Computed values

PET-OMat-S (machine-learned potential) predicts that cubic MnCr₂O₄ (No. 227) has a cell volume per atom of 11 A^3/atom. When MnCr2O4 (Fd-3m) is measured, the volume is 10.72 Å³/atom (diffraction).